Simulation summary

| Compound | Space group | System | Functional | Remark | Result | experimental value |
|---|---|---|---|---|---|---|
| zinc-blende InP | F-43m | +0.5% biaxial strain in the (001) plane | GFN1-xTB (tight binding) | - | volume 26.8 Å³/atom | unstrained InP (F-43m): volume = 25.27 Å³/atom (diffraction) |
| NiCoFe2 | P4/mmm, No. 123 | ε_[100] = -0.75%, uniaxial | rev-vdW-DF2 | - | net moment 1.74 μB/atom | - |
| Ni3PtSi4 | R3, No. 146 | - | DFT-r2SCAN | - | density of states within about 0.2 eV of the Fermi level 0.351 states/eV per atom | - |
| Ir2EuTmGe4 | Immm, No. 71 | - | PBE+U | - | energy of formation -0.72 eV/atom | - |
| GaCaSrSbO6 | I-4, No. 82 | - | DFT-r2SCAN | - | density 5.793 g/cm³; mean distance to the nearest neighbour 2.083 Å; lattice constant a 5.468 Å; lattice constant c 7.962 Å; mean distance from the Sb site to its 6 nearest neighbours 1.978 Å | - |
| ordered Ta0.5Nb0.5N | Ama2, No. 40 | - | DFT-PBE | - | lattice constant a 5.783 Å; lattice constant b 5.911 Å; lattice constant c 10.24 Å; density 11.46 g/cm³; mean distance to the nearest neighbour 2.229 Å; shortest distance from Ta to its first shell of neighbours 2.224 Å | - |
| TiLiO2 | P4/mmm, No. 123 | - | DFT-PBEsol | - | lattice constant a 2.930 Å; lattice constant c 3.946 Å; density 4.254 g/cm³; mean distance to the nearest neighbour 1.973 Å | TiLiO2 (Fm-3m): density = 3.8 g/cm³ (powder, cubic, disordered Li and Ti) |
| ordered Ta0.75Nb0.25C | Cmmm, No. 65 | ε_biax = +3% in the (001) plane | DFT-PBEsol | - | longest distance from Nb to its first shell of neighbours 2.297 Å; strain normal to the (001) plane -1.843 % | - |
| LiKTe | P4/nmm, No. 129 | ε_biax = +3% in the (001) plane | DFT-PBEsol | doubtful | hole mass (harmonic mean over directions) 0.626 m_e | - |
| Gd2O2Se | P-3m1, No. 164 | ε_[0001] = -1.2%, uniaxial | DFT-PBE | - | volume 18.2 Å³/atom | unstrained Gd2O2Se (P-3m1): volume = 17.81 Å³/atom (diffraction) |
| WMoS2Te2 | - | sheet, +2.4% biaxial strain in its plane | DFT-r2SCAN | - | mean electron mass 0.39 m_e | - |
| GeSb2Te4 | - | 2D sheet, -1% in-plane uniaxial strain perpendicular to the shortest lattice vector | DFT-PBEsol | - | energy relative to the unstrained cell 0.694 meV/atom; uniaxial stress, positive in tension -0.896 N/m | - |